Calculations on ordered Hf0.25Zr0.75C (P4/mmm, tetragonal) with GGA-PBEsol yield a cell volume per atom of 12.6 Å^3/atom. With rSCAN, we obtain for Nb3Au (Pm-3n) a cell volume per atom of 17.9 Å^3/atom. Experimentally, Nb3Au (Pm-3n) has a volume of 17.73 Å³/atom (diffraction). With PET-OMat-S (machine-learned potential), we obtain for CaCAs2 (R-3m, rhombohedral) a Voigt–Reuss–Hill shear modulus of 4.71 GPa, a polycrystalline Young's modulus (Hill) of 13.33 GPa, a second-order elastic constant C11 of 30.54 GPa, a second-order elastic constant C12 of 19.87 GPa, a second-order elastic constant C13 of 21.51 GPa and a second-order elastic constant C33 of 64.75 GPa. Calculations on calcium disilicide (CaSi2) (I4/mmm, tetragonal) with LDA yield a density of electronic states g(E) within roughly 0.2 eV on either side of the Fermi level of 0.396 states/eV per atom and an average v_F of 6.765 10⁵ m/s.